First-principles data

MN12-SX predicts that beryllium (space group #194) ([0001]–[11-20] shear strain: +5.4%) has a computed band gap E_g of 0.00 eV. In experiments on unstrained Be (P63/mmc), the band gap is 0 eV (a metal, no gap).
r²SCAN-L gives ordered MgTe0.25Se0.75 (space group #221) a MgSe–MgTe mixing energy (Fm-3m endmembers as reference) of 43.50 meV/atom.
PBEsol+SOC gives ordered Zr0.5Ti0.5 (space group #123) an average DOS within approximately ±0.4 eV of the Fermi level of 1.578 states/eV per atom.
r2SCAN predicts that B2MgSSe3 (space group #8) has an average distance from S to its 2 nearest neighbors of 1.924 Å and an average distance from Se to its 2 nearest neighbors of 2.074 Å.
HISS+SOC gives Hg2PbS4Zn (space group #160) a computed band gap E_g of 1.55 eV.
TASK gives ordered In0.25Ga0.75Sb0.75As0.25 (space group #8) a computed band gap E_g of 0.00 eV.
PBEsol gives barium thioaluminate (space group #97) a computed min. direct gap of 3.805 eV. In the lab, BaAl2S4 (cubic, Pa-3) shows a band gap of 4.1 eV.
PET-MAD-S 1.6+D3(BJ) (machine-learned potential) gives chalcopyrite CdSb2Sn ((100) biaxial strain, ε = -1.2%) a strain-induced change in total energy of 1.731 meV/atom and a mean in-plane normal stress in the tension-positive convention of -0.656 GPa.
r2SCAN gives Ti2Zr2BiSb (space group Cmcm) a formation energy per atom of -0.38 eV/atom.
PET-MAD-S 1.6+D3(BJ) (machine-learned potential) predicts that Al5PAs3Sb (space group Imm2) has a θ_D from the mean sound velocity of 374.4 K.
r²SCAN+SOC predicts that Rh3TaTi2 (space group #123) (remark: doubtful: it includes the strain energy of another functional's geometry) has a formation energy per atom of -0.70 eV/atom.
OFR2 gives ordered CaS0.5Se0.5 (space group #166) ((0001) biaxial strain, ε = -1.5%) a computed band gap E_g of 2.14 eV.